{"compound": "CuNbO3", "space_group": "C2/m, No. 12", "system": "+1% uniaxial strain parallel to [001]", "method": "r²SCAN", "V/N [Å³ per atom]": 13.8, "lab value": "unstrained CuNbO3 (C2/m): volume 13.54 Å³/atom (diffraction)"}
{"compound": "Ba2Au6MgTl5", "space_group": "Pm, No. 6", "method": "PET-MAD-S 1.6 (machine-learned potential)", "G_VRH [GPa]": 14.29, "E_Hill [GPa]": 38.76, "Poisson's ratio ν_H in the Hill approximation": 0.356, "v_L (polycrystal) [km s⁻¹]": 2.368, "aggregate shear-wave velocity V_S [km s⁻¹]": 1.120, "θ_D from elastic constants [K]": 126.6}
{"compound": "FeCoRuGe", "space_group": "P3m1, No. 156", "system": "P3m1-ordered, unlike-pair fraction 33%", "method": "HISS", "theoretical E_g [eV]": 0.00}
{"compound": "SrZnIn", "space_group": "C2/m, No. 12", "system": "lattice fixed to that of CaZnIn", "method": "PBEsol", "average DOS within approximately ±0.2 eV of the Fermi level [states/eV per atom]": 0.466}
{"compound": "Fe5Pt4Ni", "space_group": "Pmmm, No. 47", "method": "LDA", "net magnetic moment μ [μ_B/atom]": 1.56}
{"compound": "α-silver antimony sulfide", "space_group": "C2/c, No. 15", "system": "(100) biaxial strain, ε = +1.2%", "method": "PBEsol", "conduction-band effective mass [m₀]": 0.71}
{"compound": "ordered Hf0.5Ti0.5O2", "space_group": "P4/nmm, No. 129", "method": "LAK", "remark": "doubtful", "m_h* (harmonic average over directions) [m₀]": 0.665}
{"compound": "manganese hexafluorotitanate", "space_group": "Fm-3m, No. 225", "method": "PBEsol", "Poisson's ratio ν_H in the Hill approximation": 0.336, "v_L (polycrystal) [km s⁻¹]": 6.488, "aggregate shear-wave velocity V_S [km s⁻¹]": 3.225, "θ_D from elastic constants [K]": 432.9}
{"compound": "TiRh4ZnCdAl", "space_group": "P4mm, No. 99", "system": "+2% uniaxial strain parallel to [001]", "method": "PBEsol", "average DOS within approximately ±0.4 eV of the Fermi level [states/eV per atom]": 0.301, "elastic strain energy [meV/atom]": 2.499, "uniaxial stress (tension positive) [GPa]": 2.869}
{"compound": "PdSn", "space_group": "P6/mmm, No. 191", "method": "PBEsol+DMFT", "maximum long-time d-shell magnetic moment in the paramagnetic phase [μB]": 0.009, "max. d-shell μ_inst [μB]": 0.686, "quasiparticle mass enhancement factor m*/m_b": 1.012}
{"compound": "Ta2W2Co", "space_group": "I4/mmm", "method": "r²SCAN", "remark": "not the ground state", "stiffness matrix element C13 [GPa]": 175.9, "stiffness matrix element C33 [GPa]": 360.1, "stiffness matrix element C44 [GPa]": 110.6, "maximum local spin moment [μB]": 1.695, "Poisson's ratio ν_H in the Hill approximation": 0.313, "v_L (polycrystal) [km s⁻¹]": 4.854}
{"compound": "CsLi3Ta4O12", "space_group": "Im-3", "method": "SevenNet-l3i5 (machine-learned potential)", "lowest ω_opt(Γ) (< 0 if imaginary) [cm^-1]": -52.56}
{"compound": "SrCa2In4O9", "space_group": "R32", "method": "r²SCAN", "E_f [eV/atom]": -2.29}
{"compound": "Mo2Sn3S6Se4", "space_group": "P3m1", "method": "rev-vdW-DF2", "E_f [eV/atom]": -0.42}
{"compound": "Rb3Nb2S11", "space_group": "C2/c, No. 15", "method": "PBEsol", "lowest ω_opt(Γ) (< 0 if imaginary) [cm^-1]": 21.95}
{"compound": "ordered Hg0.4Zn0.6Se", "space_group": "R3m, No. 160", "method": "r²SCAN", "V/N [Å³ per atom]": 25.4}
{"compound": "MgLa3Ru", "space_group": "Pm-3m, No. 221", "system": "(001) biaxial strain, ε = -0.5%", "method": "r²SCAN", "average DOS within approximately ±0.2 eV of the Fermi level [states/eV per atom]": 0.905, "elastic strain energy [meV/atom]": 0.517, "half-trace of the in-plane stress tensor (compression negative) [GPa]": -0.439}
{"compound": "CrCo2Ni9", "space_group": "P4/mmm", "method": "r²SCAN", "remark": "doubtful", "E_f [eV/atom]": 0.02}
{"compound": "NaBaCdSb", "space_group": "P42/mmc, No. 131", "method": "WC", "theoretical E_g [eV]": 0.00}
{"compound": "Hg2Mn2STe3", "space_group": "Pmmm", "method": "MACE-MPA-0 (machine-learned potential)", "remark": "without LO-TO splitting", "highest-frequency Γ mode without LO–TO splitting [cm^-1]": 160}
{"compound": "HfWSe4", "space_group": "P2/m", "method": "LDA", "average DOS within approximately ±0.2 eV of the Fermi level [states/eV per atom]": 0.538}
{"compound": "α-silver gallium oxide", "system": "(0001) biaxial strain, ε = +2.25%", "method": "HSE06", "conduction-band effective mass [m₀]": 0.35}
{"compound": "CsRbAgP", "space_group": "P21/m, No. 11", "method": "TASK", "remark": "doubtful", "conduction-band effective mass [m₀]": 0.47}
{"compound": "ZrRuCoGa", "space_group": "F-43m", "method": "PBEsol", "bulk modulus B [GPa]": 200}
{"compound": "alpha-cristobalite silica", "method": "MS2", "V/N [Å³ per atom]": 14.3, "lab value": "volume 14.11 Å³/atom (10 K, diffraction)"}
{"compound": "V5W3Pd4", "space_group": "I4mm", "system": "I4mm order with 33% unlike pairs", "method": "PET-OMat-S (machine-learned potential)", "E_f [eV/atom]": -0.07}
{"compound": "Pb4ZnSeTe4", "space_group": "R3m, No. 160", "method": "LDA", "remark": "doubtful: the gap is so narrow that the bands may be inverted", "conduction-band effective mass [m₀]": 0.13}
{"compound": "CO2", "space_group": "P42/mnm", "method": "PET-MAD-S 1.6+D3(BJ) (machine-learned potential)", "stiffness matrix element C44 [GPa]": 8.14, "Poisson's ratio ν_H in the Hill approximation": 0.292, "lab value": "CO2 (Pa-3): Poisson's ratio 0.26 (80 K)"}
{"compound": "CuMnZrS4", "space_group": "Imma", "method": "PBEsol", "V/N [Å³ per atom]": 18.0}
{"compound": "Pb2ZrSnO6", "space_group": "Pm, No. 6", "method": "r²SCAN", "conduction-band effective mass [m₀]": 0.42}
{"compound": "Co2CuAl4", "space_group": "R-3m", "method": "PBEsol+DMFT", "maximum long-time d-shell magnetic moment in the paramagnetic phase [μB]": 0.079, "max. d-shell μ_inst [μB]": 1.298, "quasiparticle mass enhancement factor m*/m_b": 1.219}
{"compound": "Pd3Se4", "space_group": "Fd-3m", "method": "r²SCAN", "bulk modulus B [GPa]": 97}